First-principles data

1T-VTe2 (P-3m1) was studied in MS2, where its magnetic moment equals 0.43 μB per atom.

TiN (Fm3̄m, #225) (lattice fixed to that of ScN) was studied in LDA, where its magnetic moment equals 0.00 μB per atom.

Within PBE+U, CrCdSr₃O₆ (R3̄c, #167) is found to have a magnetic moment of 0.00 μB per atom.

RhV₃Na₃O₈ (C2/m, #12) was studied in r²SCAN, where its magnetic moment equals 0.07 μB per atom.

Within TPSS, Cr₂ZrHf₂N₅ (R3m, #160) is found to have a magnetic moment of 0.48 μB per atom.

Within GGA-PBEsol, CaMn2PAs (I4mm) is found to have a magnetic moment of 0.61 μB per atom.

Within LDA, MnBO₃ (R3̄, #148) is found to have a magnetic moment of 0.20 μB per atom.

AgCo₂La₇ (P4/mbm, #127) was studied in GGA-PBE, where its magnetic moment equals 0.00 μB per atom.

Within AM05, ReCoTa (P3m1, #156) is found to have a magnetic moment of 0.68 μB per atom.

CoMn₃F₈ (P4̄, #81) was studied in PBE+U, where its magnetic moment equals 0.00 μB per atom.

FeAgK₂H₆ (P4/mmm, #123) was studied in GGA-PBEsol, where its magnetic moment equals 0.22 μB per atom.

Zn₇Co₂CdO₁₀ (P3m1, #156) was studied in r²SCAN, where its magnetic moment equals 0.30 μB per atom.

Within GGA-PBE, Ni₂Fe₃ (P4/mmm, #123) (+2% equibiaxial strain in (001)) is found to have a magnetic moment of 1.82 μB per atom. Experimentally, unstrained Fe0.6Ni0.4 (alloy, Fm-3m) has a saturation moment per atom of 1.78 μB (magnetisation).

Within SCAN, VHf₃CN₃ (Amm2, #38) is found to have a magnetic moment of 0.21 μB per atom.

Within GGA-PBE, Cd2CrO4 (I4/mmm) is found to have a magnetic moment of 0.28 μB per atom.

MnBa₄O₅ (I4/m, #87) was studied in r²SCAN, where its magnetic moment equals 0.00 μB per atom.

Within LDA, Cu₂Cs₂Cl₃Br₃ (Cm, #8) (+1.6% uniaxial deformation along [010]) is found to have a magnetic moment of 0.00 μB per atom.

Within WC, NiCoRu (P3m1, #156) (+3% equibiaxial strain in (0001)) is found to have a magnetic moment of 0.59 μB per atom.

MoTaN₂Br₂ (P6̄m2, #187) (lattice fixed to that of TaMoN₂I₂) was studied in PBE+D3(BJ), where its magnetic moment equals 0.11 μB per atom.

MnLi₂F₄ (P4₃22, #95) was studied in r²SCAN, where its magnetic moment equals 0.00 μB per atom.

NdLaO₃ (P3m1, #156) was studied in rSCAN, where its magnetic moment equals 0.60 μB per atom.

Within LDA, SnAlMn (P4/nmm, #129) is found to have a magnetic moment of 0.56 μB per atom.

Within GGA-PBEsol, C15 ZrFe2 (Fd-3m) is found to have a magnetic moment of 1.02 μB per atom. As measured, ZrFe2 (Fd-3m) has a saturation moment per atom of 1.07 μB (C15).

Within RPBE, Ni₃Mn (Pm3̄m, #221) (lattice fixed to that of MnPt₃) is found to have a magnetic moment of 1.40 μB per atom. Measurements on unstrained Ni3Mn (Cu3Au(L1_2) type, ordered, Pm-3m) find a saturation moment per atom of 1.1 μB (extrapolated to 0 K, highest reported value).